Formula & Space group & Case & Theory & Remark & Result & experimental value \\
\hline
PbZn$_3$Se$_3$Te & Pmm2 & - & DFT-HSE06 & - & calculated band gap 1.8 eV & - \\
L12 LuGa$_3$ & - & - & HISS & - & calculated band gap 0.0 eV & band gap 0 eV (a metal, no gap) \\
ordered RuAl$_{1.5}$Ga$_{0.5}$ & C2 & - & vdW-DF3-opt1 & - & enthalpy of formation -0.6 eV atom⁻¹ & - \\
Pd$_3$Sb & Pm$\bar{3}$m & - & DFT-PBEsol & - & mean density of states in a window of roughly ±0.2 eV centred on E$_F$ 0.758 states/eV per atom; average Fermi velocity 3.743 10⁵ m/s; VRH shear modulus G 45.57 GPa; Young's modulus (Voigt–Reuss–Hill average) 125.9 GPa; elastic modulus C$_{11}$ 228.3 GPa; elastic modulus C$_{12}$ 151.2 GPa & - \\
MgMoIr$_2$ & P4/mmm & - & WC+SOC & - & calculated band gap 0.0 eV & - \\
PtCo$_3$Ag$_3$Cu & P$\bar{4}$m2 & - & LAK & - & mean density of states in a window of roughly ±0.2 eV centred on E$_F$ 0.619 states/eV per atom; degree of spin polarisation around E$_F$ -65.74 %; highest spin moment of any atom 2.101 Bohr magnetons & - \\
δ-chromium & - & - & DFT-PBEsol & - & mean density of states in a window of roughly ±0.2 eV centred on E$_F$ 0.629 states/eV per atom & - \\
Mn$_6$SiC$_2$F$_6$ & P$\bar{3}$1m & - & r2SCAN+rVV10 & - & enthalpy of formation -1.4 eV atom⁻¹ & - \\
Sn2AsTeSe3 & C2 & - & vdW-DF-C09 & doubtful: it includes the strain energy of another functional's geometry & enthalpy of formation -0.2 eV atom⁻¹ & - \\
3R-niobium disulfide & - & - & DFT-r2SCAN & - & mean density of states in a window of roughly ±0.2 eV centred on E$_F$ 0.922 states/eV per atom; average Fermi velocity 2.187 10⁵ m/s & - \\
Ta$_6$V$_2$Pd & Immm & - & r2SCAN+SOC & - & mean density of states in a window of roughly ±0.2 eV centred on E$_F$ 0.851 states/eV per atom & - \\
4Ha-tantalum diselenide & - & - & r2SCAN+D3(BJ) & - & lattice parameter a 3.451 Å; c-axis length 25.69 Å; density 8.494 g/cm³; average nearest-neighbor distance 2.593 Å; minimum first-shell distance around Se 2.591 Å; first-shell Se bond distance (max.) 2.595 Å & a = 3.43 Å (4Ha), density 8.665 g/cm³ (4Ha) \\
Se$_2$F & C2/m & - & rev-vdW-DF2 & - & enthalpy of formation -0.6 eV atom⁻¹ & - \\
PbTaNbV$_2$O$_{11}$ & R3m & under biaxial strain of -2% in the (0001) plane & DFT-r2SCAN & - & atomic volume 15 Å³/atom & - \\
V2P & I4/mcm & - & WC & - & calculated band gap 0.0 eV & - \\
KGeO$_2$H & Cmcm & - & DFT-r2SCAN & - & enthalpy of formation -1.1 eV atom⁻¹ & - \\
Pd$_6$Cu$_2$B & Fm$\bar{3}$m & under biaxial strain of +3% in the (001) plane & DFT (LDA) & - & reflectance (589 nm) 63.28 %; refractive index n (λ = 589 nm) 2.053; extinction coefficient at 589 nm 3.611; refractive index n (λ = 193 nm) 1.562; extinction coefficient at 193 nm 1.619 & - \\
C$_{17}$H$_{15}$NO$_4$ & P1 & at 1.5 GPa & r2SCAN+D3(BJ) & - & calculated band gap 2.5 eV & - \\
Ba$_2$GeTe$_4$ & P2$_1$/m & - & DFT-r2SCAN & - & atomic volume 39 Å³/atom & - \\
GaB$_5$P$_6$ & P3m1 & - & SevenNet-l3i5 (machine-learned potential) & - & lowest Γ-point phonon frequency excluding acoustic modes (imaginary reported as negative) 62.15 cm-1 & - \\
BaAg$_2$ & Cmmm & - & MACE-MPA-0 (machine-learned potential) & - & compression modulus 29 GPa & - \\
Y$_3$Co$_4$As$_4$ & Immm & - & DFT-r2SCAN & - & lattice parameter a 3.863 Å; lattice parameter b 3.974 Å; c-axis length 23.95 Å; density 7.247 g/cm³; average nearest-neighbor distance 2.468 Å & - \\
MgSc$_4$Ir$_2$ & R$\bar{3}$m & - & DFT-r2SCAN & - & enthalpy of formation -0.7 eV atom⁻¹ & - \\
D019 Fe3Ga & P63/mmc & +2% uniaxial strain along [0001] & DFT-PBEsol & - & magnetic moment per atom 1.6 μB/atom & - \\